Calculated properties

Calculations on orthorhombic Ba3Ga2N4 [Pnna] with r2SCAN, of the electrons alone, at long wavelengths yield an optical index n of 2.523 and an optical birefringence of 0.114.
Calculations on YbRu [Pm-3m] with r2SCAN yield a ρ of 12.32 g/cc, an energy above the convex hull of competing phases of 140 meV/atom, a cohesive energy (E_coh) of 4.20 eV per atom and a total DOS at the Fermi energy of 1.53 per eV per atom.
Calculations on Rb3K8Ca2H7 [I4/mmm] with r2SCAN yield a net magnetization of 0.00 Bohr magnetons per atom.
With PBEsol, we obtain for breithauptite (NiSb) [P63/mmc] (compare: elements) a V0 (PBEsol) of 16.83 A^3/atom and a formation energy calculated with the PBEsol functional of -0.310 eV per atom. In experiments on it, the volume is 17.22 Å³/atom (diffraction) and the formation enthalpy is -20 kcal/mol (298 K).